Computed values

Crystal & Space group & System & Theory & Remark & Result & observed \\
\hline
rhombohedral MgCd2Zn2S5 & #160 & P at the S position (site 2 of 5), 1 in every 20 substituted & r2SCAN+D3(BJ) & doubtful: it includes the strain energy of another functional's geometry & energy of substitution 3.62 eV & - \\
monoclinic Si3GeP4Br4 & #5 & - & DFT (PBE) & doubtful: it includes the strain energy of another functional's geometry & formation energy -0.04 eV per atom & - \\
wurtzite GaP & P63mc & - & WC & - & atomic volume 20.6 Å3/atom & GaP (F-43m): volume 20.24 Å³/atom (diffraction) \\
rhombohedral ordered Cd0.5Zn0.5Se & #160 & (11-20) facet, 8.4 Å thick layer & r2SCAN meta-GGA & doubtful: it includes the strain energy of another functional's geometry & γ_surf 0.34 J m-2 & - \\
orthorhombic Ge2N2O & #44 & (110) facet, 11.8 Å thick layer & PBEsol+D3 & - & theoretical E_gap 1.80 eV & - \\
CdH2O2 & - & N at the O position in a sheet, 1 in every 14 substituted & r2SCAN meta-GGA & - & largest atomic spin magnetic moment 0.504 μ_B & - \\
rhombohedral AgCrS2 (silver chromium disulfide) & #160 & (11-20) facet, 6.9 Å thick layer & DFT (PBE) & - & theoretical E_gap 0.15 eV & - \\
D022 VAl3 & I4/mmm & (100) surface, 7.5 Å film & r2SCAN meta-GGA & doubtful: it includes the strain energy of another functional's geometry & γ_surf 2.03 J m-2 & - \\